| Formula | Symmetry | Case | Theory | Remark | Result | measured |
|---|---|---|---|---|---|---|
| hexagonal perovskite barium vanadium sulfide | - | - | r2SCAN+rVV10 | - | total magnetic moment per atom 0.2 Bohr magnetons per atom | - |
| WNi | P4/mmm | -3.6% biaxial strain in the (001) plane | DFT (PBEsol) | - | relative change in the (001) interplanar spacing 4.771 % | - |
| GeSc2TiO6 | R3 | - | RPBE | doubtful | effective mass of electrons 2.89 m_0 | - |
| cadmium oxide (CdO) | - | two-dimensional structure, at the lattice parameters of SnO | HSE06 hybrid DFT | - | theoretical band gap 1.4 eV | - |
| SbFeO3 | R3c | spins antiparallel between neighbouring (0001) planes | DFT-LDA | - | total magnetic moment per atom 0.0 Bohr magnetons per atom | - |
| SnCdHgSe3 | P3m1 | - | DFT (PBEsol) | doubtful: the gap is so narrow that the bands may be inverted | direction-averaged hole mass mh (harmonic mean) 0.530 m_0 | - |
| Mg5S2Se2Te | R3m | - | DFT (PBEsol) | - | volume 26 Å3/atom | - |
| c-boron nitride | - | -1.5% [111] uniaxial strain | r2SCAN meta-GGA | - | energy difference ΔE with respect to the unstrained lattice 4.456 meV atom⁻¹; uniaxial stress (tension positive) -15.72 GPa | - |
| HfSnO4 | Cmmm | +1% biaxial strain in the (001) plane | PET-OMat-S (machine-learned potential) | - | energy difference ΔE with respect to the unstrained lattice 2.398 meV atom⁻¹; mean in-plane stress σ∥ (positive = tensile) 2.989 GPa | - |
| CdMnCl4 | - | two-dimensional structure, +2% in-plane uniaxial strain perpendicular to the shortest lattice vector, other dimensions fixed | PBE+U | - | VBM depth below vacuum 7.3 eV | - |
| CdMg4S5 | R3m | - | SevenNet-0 (machine-learned potential) | - | lowest ω_opt(Γ) (< 0 if imaginary) 41.66 cm⁻¹ | - |
| YBiH2O4 | Pm | - | GW (G0W0@PBE) | - | theoretical smallest direct gap 4.338 eV | - |
| Pb4GeSn3 | P2 | - | r2SCAN meta-GGA | - | near-Fermi-level density of states (DOS, window half-width ≈ 0.2 eV) 0.165 states/eV per atom | - |
| CdHgTe2 | P-4m2 | - | PBE+D3 | without LO-TO splitting | highest Γ-point phonon frequency 148 cm⁻¹ | - |
| cubic tantalum carbide | - | - | DFT (PBE) | without LO-TO splitting | highest Γ-point phonon frequency 542 cm⁻¹ | - |
| TiMoN2 | P-6 | +1% [11-20] uniaxial strain | DFT (PBE) | - | energy difference ΔE with respect to the unstrained lattice 1.036 meV atom⁻¹; uniaxial stress (tension positive) 3.399 GPa | - |
| KGdCr2O6 | P4/mmm | on the lattice of KGdMo2O6 | DFT (PBE) | - | near-Fermi-level density of states (DOS, window half-width ≈ 0.2 eV) 0.622 states/eV per atom; largest atomic spin magnetic moment 6.789 Bohr magnetons | - |
| VPt2S3Se3 | P3m1 | - | DFT (PBEsol) | - | near-Fermi-level density of states (DOS, window half-width ≈ 0.2 eV) 0.293 states/eV per atom; spin polarisation of the electronic states near the Fermi level 72.36 %; largest atomic spin magnetic moment 1.240 Bohr magnetons | - |
| LaPd5 | P6/mmm | - | DFT (PBEsol) | doubtful: the average over energy may be far from the value at the Fermi level itself, and can even change the other way | near-Fermi-level density of states (DOS, window half-width ≈ 0.2 eV) 0.805 states/eV per atom | - |
| InSc3N4 | Pmm2 | - | r2SCAN+D3(BJ)-ATM | - | volume 14 Å3/atom | - |
| IrSn2 | Fm-3m | - | r2SCAN meta-GGA | - | near-Fermi-level density of states (DOS, window half-width ≈ 0.2 eV) 0.408 states/eV per atom; average Fermi velocity 8.069 10⁵ m/s; G_VRH 36.76 GPa; modulus of elasticity (Hill average) 100.7 GPa; second-order elastic constant C11 183.8 GPa; second-order elastic constant C12 101.8 GPa | - |
| ZrSe2 | P-3m1 | -3% uniaxial strain along [11-20] | HSE06 hybrid DFT | doubtful: the step to a band edge, which was taken from another method's bands, may not hold here | theoretical band gap 0.3 eV | unstrained ZrSe2 (P-3m1): band gap 1.2 eV |
| Na2In2GeS6 | Cc | +1.6% uniaxial strain along [001] | HSE06@PBE | - | theoretical smallest direct gap 3.356 eV | unstrained Na2In2GeS6 (Cc): band gap 3.17 eV (powder, 298 K, UV-vis diffuse reflectance) |
| In4P3N | P-43m | -0.8% biaxial strain in the (001) plane | DFT (PBE) | - | mass density 5.034 g/cm³; mean NN distance 2.375 angstrom; shortest bond length from In to its first coordination sphere 2.268 angstrom; distance from In to its farthest first-shell neighbor 2.552 angstrom; relative change in the (001) interplanar spacing 0.881 % | - |
| wurtzite cadmium sulfide | - | - | AM05 | - | lowest ω_opt(Γ) (< 0 if imaginary) 46.81 cm⁻¹ | - |
| Cu2NF | P-4m2 | - | PET-MAD-S 1.6 (machine-learned potential) | without LO-TO splitting | highest Γ-point phonon frequency 662 cm⁻¹ | - |
| omega-titanium | - | - | PET-OMat-S (machine-learned potential) | - | G_VRH 62.95 GPa; modulus of elasticity (Hill average) 157.6 GPa; second-order elastic constant C11 203.0 GPa; second-order elastic constant C12 85.96 GPa; second-order elastic constant C13 29.14 GPa; second-order elastic constant C33 259.4 GPa | shear modulus 60 GPa (polycrystal, resonant ultrasound), Young's modulus 152 GPa (polycrystal, resonant ultrasound), C11 178.9 GPa (300 K, measured polycrystal stiffness), C12 90.2 GPa (300 K, measured polycrystal stiffness), C13 60.8 GPa (300 K, measured polycrystal stiffness), C33 228.4 GPa (300 K, measured polycrystal stiffness) |
| SnGeO4 | Pnc2 | (001) biaxial strain, ε = -3% | DFT (PBEsol) | - | effective mass of electrons 0.21 m_0 | - |
| molybdenum diselenide (MoSe2) | - | two-dimensional structure | HSE06 hybrid DFT | - | theoretical smallest direct gap 2.065 eV | - |
| K2HF | P4/mmm | +3% biaxial strain in the (110) plane | r2SCAN meta-GGA | - | volume 21 Å3/atom | - |
| LiC | Immm | (001) biaxial strain, ε = +2.4% | DFT (PBEsol) | - | distance from C to its farthest first-shell neighbor 1.261 angstrom; relative change in the (001) interplanar spacing -0.765 % | - |
| MgZn3S2Se2 | P3m1 | - | r2SCAN meta-GGA | - | volume 22 Å3/atom | - |